C6H8N2O2S (P-1): calculated and measured properties

### Volume
| source | value | notes |
|---|---|---|
| experiment | 9.99 Å³/atom | 293 K, diffraction |
| r2SCAN+rVV10 | 9.22 Å³/atom | calculated |